At the HSE06 level, CsP2O4N (No. 8) shows a calculated band gap Eg of 6.8 eV. At the r2SCAN level, HgTa2O6 (No. 155) shows a net magnetic moment μ of 0.0 Bohr magnetons per atom. At the PBE level, MgBeSi2C3 (P63/mmc) shows a formation enthalpy of 0.0 eV/atom. At the r2SCAN+rVV10 level, NaTl2GaF6 (No. 225) shows a theoretical density of 7.05 g cm⁻³, an E_compound − E_competing phases of -40 meV/atom and a cohesive energy Ec of 4.07 eV/atom. According to PBEsol+DMFT at 600 K with U = 7.5 eV, J = 0 eV and a fixed double counting, paramagnetic, CaNi2Pb (No. 99) (u: 7.5, j: 0.0, double counting: fixed, kelvin: 600) has a band gap of the paramagnetic state from DMFT of 0.0 eV, a DMFT mass renormalization of 1.9, a DMFT electronic specific heat coefficient per formula unit of 27.1 mJ/(mol K²), a largest long-lived local moment along one axis in paramagnetic DMFT of 0.3 μB and a largest equal-time local moment ⟨m_z²⟩^(1/2) from dynamical mean-field theory (DMFT) of 0.99 μB. According to r2SCAN+rVV10, CsSiO2(OH) (No. 9) has a formation enthalpy of -2.4 eV/atom. According to HSE06, Cs2ZnSnO4 (No. 82) has a calculated minimum vertical gap between the valence and conduction bands of 3.77 eV. According to r2SCAN+rVV10, Ba2LaAg5S6 (No. 12) has a net magnetic moment μ of 0.0 Bohr magnetons per atom. According to HSE06, Li2La2Ti3O10 (No. 139) has a calculated band gap Eg of 3.6 eV. As measured, it has a band gap of 3.64 eV (powder). According to PBEsol+DMFT at 600 K with a fixed double counting, CaFe2Ni3 (No. 191) (double counting: fixed, kelvin: 600) has a magnetic-ion character at the poorer band edge in DMFT, set to 0 if gapless or if a wide band determines the gap of 0.0 %. According to r2SCAN, Fe3BO6 (Pnma) has a net magnetic moment μ of 0.0 Bohr magnetons per atom. At the r2SCAN+rVV10 level, Th2TeSe5 (No. 6) shows a volume of 30 Å³/atom. According to r2SCAN, Ti3RuPd4 (No. 123) has a theoretical density of 9.26 g cm⁻³, an E_compound − E_competing phases of 23 meV/atom, a cohesive energy Ec of 5.26 eV/atom and a density of states at the Fermi level of 0.47 per eV per atom. At the r2SCAN level, Li2Ho3F11 (No. 1) shows a theoretical density of 5.79 g cm⁻³ and an E_compound − E_competing phases of 88 meV/atom. According to PBEsol, cubic double perovskite Ba2ScTaO6 has a theoretical density of 7.21 g cm⁻³. At the r2SCAN level, CoSiP (No. 31) shows a net magnetic moment μ of 0.0 Bohr magnetons per atom. According to HSEsol, CuAlTe2 (I-42d) has a calculated minimum vertical gap between the valence and conduction bands of 2.24 eV and a theoretical density of 5.35 g cm⁻³. Measurements on it find a band gap of 2.06 eV (approximate) and a density of 5.47 g/cm³ (chalcopyrite, 298 K). According to r2SCAN, HfMnGe (P-62m) has a site magnetic moment (max.) of 3.35 μB, a volume magnetization μ0M of 0.66 T and a magnitude of the spin polarization at the Fermi level of 2 %. According to r2SCAN, RuSi3C2 (No. 115) has a net magnetic moment μ of 0.0 Bohr magnetons per atom. According to r2SCAN linear response, mean field, FeF3 (I4/mcm) has a Néel temperature in the mean-field approximation (linear response) of 716 K. At the r2SCAN level, Mn2Fe4AlS8 (No. 38) shows a volume of 20 Å³/atom. At the r2SCAN level, NaAgO2 (C2/m) (remark: the crystal is unstable) shows a reaction energy for O2 evolution of 0.82 eV per molecule. At the r2SCAN+rVV10 level, rubidium tetrachlorocuprate (No. 139) shows a volume of 27 Å³/atom. Experimentally, Rb2CuCl4 (Cmce) has a volume of 28.70 Å³/atom (diffraction). According to r2SCAN, LiLaMn2O6 (No. 155) has a site magnetic moment (max.) of 2.38 μB, a volume magnetization μ0M of 0.00 T and an energy of the lowest non-ferromagnetic order relative to the ferromagnetic state of -56 meV per magnetic atom.